DFT results

As measured, undoped CuYO2 (phase not stated) has an optical gap of 3.5 eV. DD-r2SCANH predicts that silicon on the oxygen site in delafossite CuYO₂ (R3̄m) (with 6.25% silicon) has a calculated widest DOS gap near the Fermi level EF of 1.754 eV, a calculated electronic gap between occupied and empty levels of 1.754 eV, a M_tot per cell of 2 μB and a highest spin magnetic moment among all atomic sites of 0.378 μB. HSE06 predicts that tetragonal Ga₅As₄Sb (I4̄m2) has a calculated widest DOS gap near the Fermi level EF of 0.952 eV and a calculated electronic gap between occupied and empty levels of 0.952 eV. In experiments on undoped Ta2O5 (phase not stated), the band gap is 4.2 eV (300 K). DSH predicts that gold on the tantalum site in B-Ta₂O₅ (1 of 12 replaced) has a calculated widest DOS gap near the Fermi level EF of 3.561 eV and a calculated electronic gap between occupied and empty levels of 3.561 eV. HISS gives a neutral lead-site vacancy (next to 3 S) in triclinic ZnPb₅S₅Te (P1) (supercell of 24 atoms) a calculated widest DOS gap near the Fermi level EF of 1.330 eV and a calculated electronic gap between occupied and empty levels of 0.621 eV. HSE06 gives a neutral bromine self-interstitial in orthorhombic SnKBr₃ (Cmcm) (supercell of 30 atoms) a calculated widest DOS gap near the Fermi level EF of 2.288 eV and a calculated electronic gap between occupied and empty levels of 0.000 eV. r2SCAN+rVV10 gives monoclinic SnGe₆Se₃Te₄ (Cm) a calculated widest DOS gap near the Fermi level EF of 0.246 eV and a calculated electronic gap between occupied and empty levels of 0.246 eV. r2SCAN gives a neutral strontium-site vacancy (site 2 of 2) in orthorhombic GaRuSr₄O₈ (Cmmm) (supercell of 28 atoms) (remark: not the ground state) a calculated widest DOS gap near the Fermi level EF of 1.266 eV and a calculated electronic gap between occupied and empty levels of 0.000 eV. HSE06 predicts that arsenic on the selenium site (next to 5 Ba and 1 Ca) in orthorhombic CaBa₃Se₄ (Cmmm) (1 of 16 replaced) has a calculated widest DOS gap near the Fermi level EF of 1.012 eV, a calculated electronic gap between occupied and empty levels of 0.895 eV and a M_tot per cell of 1 μB. HSE06 predicts that a neutral sodium-site vacancy in trigonal Be₂LiNaAs₂ (P3̄m1) (supercell of 54 atoms) has a calculated widest DOS gap near the Fermi level EF of 2.057 eV and a calculated electronic gap between occupied and empty levels of 0.000 eV. HSE06 gives LT-PtTiGe a calculated widest DOS gap near the Fermi level EF of 1.642 eV and a calculated electronic gap between occupied and empty levels of 1.642 eV. HSE06 gives V4HfTiO10 (Amm2) a calculated widest DOS gap near the Fermi level EF of 2.148 eV, a calculated electronic gap between occupied and empty levels of 2.148 eV and a highest spin magnetic moment among all atomic sites of 1.646 μB. TASK predicts that rhombohedral NaBS₂ (R3̄c) has a calculated widest DOS gap near the Fermi level EF of 3.507 eV and a calculated electronic gap between occupied and empty levels of 3.507 eV. HSE06 gives titanium on the scandium site in a sheet of ScOBr (1 of 8 replaced) a calculated widest DOS gap near the Fermi level EF of 2.812 eV, a calculated electronic gap between occupied and empty levels of 2.812 eV, a M_tot per cell of 1 μB and a highest spin magnetic moment among all atomic sites of 0.763 μB. DD-RSH-CAM predicts that tin on the arsenic site (site 2 of 2) in orthorhombic Cs₂As₃ (Fmmm) (1 of 18 replaced) has a calculated widest DOS gap near the Fermi level EF of 0.913 eV, a calculated electronic gap between occupied and empty levels of 0.913 eV, a M_tot per cell of 1 μB and a highest spin magnetic moment among all atomic sites of 0.170 μB. HSE06 predicts that neutral antisite sodium on the potassium sublattice (20-fold site) in trigonal NaK₃P₂O₆F₂ (P3̄m1) (supercell of 28 atoms) has a calculated widest DOS gap near the Fermi level EF of 6.381 eV and a calculated electronic gap between occupied and empty levels of 6.381 eV. Experiment gives Tl6SI4 (P4/mnc) a band gap of 2.04 eV (direct). HSE06+SOC gives tetragonal Tl₆SI₄ (P4/mnc) a calculated widest DOS gap near the Fermi level EF of 2.075 eV and a calculated electronic gap between occupied and empty levels of 2.075 eV. DSH predicts that chlorine on the iodine site (3-fold site) in monoclinic TlCsI₄ (P2₁/c) (1 of 16 replaced) (remark: doubtful) has a calculated widest DOS gap near the Fermi level EF of 3.081 eV. As measured, Bi2MgO6 (P42/mnm) has a band gap of 1.8 eV (powder, optical band gap). HISS gives tetragonal Bi₂MgO₆ (P4₂/mnm) a calculated widest DOS gap near the Fermi level EF of 2.319 eV and a calculated electronic gap between occupied and empty levels of 2.319 eV. HSE06 predicts that selenium on the tellurium site in a sheet of WTe₂ (with 7.14% selenium) has a calculated widest DOS gap near the Fermi level EF of 1.565 eV and a calculated electronic gap between occupied and empty levels of 1.565 eV. r2SCAN gives chlorine on the oxygen site (4-fold site) in monoclinic TaLaBa₂O₆ (C2/m) (1 of 24 replaced) a calculated widest DOS gap near the Fermi level EF of 4.049 eV and a calculated electronic gap between occupied and empty levels of 0.000 eV. vdW-DF3-opt2 gives monoclinic AgRbSe₃ (C2/c) a calculated widest DOS gap near the Fermi level EF of 0.392 eV and a calculated electronic gap between occupied and empty levels of 0.392 eV. r2SCAN predicts that Mg substituting for Cu in FrCu3S2 (P-3m1) (1 in 18) (remark: doubtful: the moment doesn't fit the electron count, so bands are partly filled on this k-mesh) has a calculated widest DOS gap near the Fermi level EF of 1.571 eV and a calculated electronic gap between occupied and empty levels of 0.000 eV. HSE06 predicts that iodine on the tellurium site (next to 2 Hg and 2 Mg) in monoclinic HgCd₂Mg₂Te₅ (Cm) (1 of 15 replaced) has a calculated widest DOS gap near the Fermi level EF of 1.683 eV and a calculated electronic gap between occupied and empty levels of 0.000 eV. r2SCAN predicts that bromine on the tellurium site (next to 3 Cd and 1 Mg) in trigonal Cd₃Mg₃S₄Te₂ (P3m1) (1 of 8 replaced) has a calculated widest DOS gap near the Fermi level EF of 0.986 eV and a calculated electronic gap between occupied and empty levels of 0.000 eV. PBEsol+D3(BJ) gives tellurium on the arsenic site (site 2 of 3) in rhombohedral Al₂Ga₄PAs₅ (R3) (1 of 20 replaced) a calculated widest DOS gap near the Fermi level EF of 0.799 eV and a calculated electronic gap between occupied and empty levels of 0.000 eV. As measured, undoped SiO2 (phase not stated) has a band gap of 8.8 eV. DSH predicts that V substituting for Si (site 4 of 4) in SiO2 (C2) (25% V) (remark: doubtful) has a calculated widest DOS gap near the Fermi level EF of 8.413 eV. rev-vdW-DF2 predicts that selenium on the sulfur site in monoclinic AlSCl (C2/m) (1 of 12 replaced) has a calculated widest DOS gap near the Fermi level EF of 3.662 eV and a calculated electronic gap between occupied and empty levels of 3.662 eV. r2SCAN predicts that neutral antisite potassium on the lead sublattice in monoclinic HfPbK₂Se₄ (P2/m) (supercell of 32 atoms) has a calculated widest DOS gap near the Fermi level EF of 0.939 eV and a calculated electronic gap between occupied and empty levels of 0.000 eV. HSE06 gives silver on the copper site in rhombohedral CuK₅Sb₂ (R3̄m) (1 of 4 replaced) a calculated widest DOS gap near the Fermi level EF of 1.459 eV and a calculated electronic gap between occupied and empty levels of 1.459 eV. LDA gives tetragonal Cd₂SSe (I4̄2d) a calculated widest DOS gap near the Fermi level EF of 0.591 eV and a calculated electronic gap between occupied and empty levels of 0.591 eV. r2SCANh gives lead on the barium site (9-fold site) in tetragonal Hf₃Ba₄O₁₀ (I4/mmm) (1 of 8 replaced) a calculated widest DOS gap near the Fermi level EF of 4.491 eV and a calculated electronic gap between occupied and empty levels of 4.491 eV. DD-r2SCANH predicts that a neutral chlorine-site vacancy in double perovskite NaCs₂SbCl₆ (Fm3̄m) (supercell of 40 atoms) has a calculated widest DOS gap near the Fermi level EF of 3.503 eV, a calculated electronic gap between occupied and empty levels of 3.503 eV, a M_tot per cell of 1 μB and a highest spin magnetic moment among all atomic sites of 0.585 μB.